formula & space group & case & theory & remark & result & experiment \\
\hline
CuSr2Sb & Fm-3m, #225 & lattice fixed to that of Sr2AuSb & r2SCAN+D3(BJ) & - & theoretical smallest direct gap 0.682 eV & - \\
Ca2Zn4S5Te & P3 & - & GW (G₀W₀@r2SCAN) & - & theoretical smallest direct gap 3.349 eV & - \\
C8H7NO2 & P21, #4 & - & HSE06+D3 & - & theoretical smallest direct gap 3.565 eV & - \\
Ba2MgMoO6 & Fm-3m & - & r2SCAN+rVV10 & - & theoretical smallest direct gap 2.546 eV & band gap = 2.7 eV (powder, diffuse reflectance) \\
VS2H & R3m, #160 & - & GW (G₀W₀@HSE06) & - & theoretical smallest direct gap 3.102 eV & - \\
SnAs4Se7 & P-3m1, #164 & under uniaxial strain of +2.4% in the [11-20] direction & B1WC & doubtful & theoretical smallest direct gap 0.743 eV & - \\
SnRb2ClBr5 & I4mm, #107 & - & r2SCAN0 & - & theoretical smallest direct gap 3.627 eV; median energy of the optical transitions 10.53 eV & - \\
elemental sulfur & P3221, #154 & external pressure of 0.5 GPa & evGW0@r2SCAN & - & theoretical smallest direct gap 4.211 eV & - \\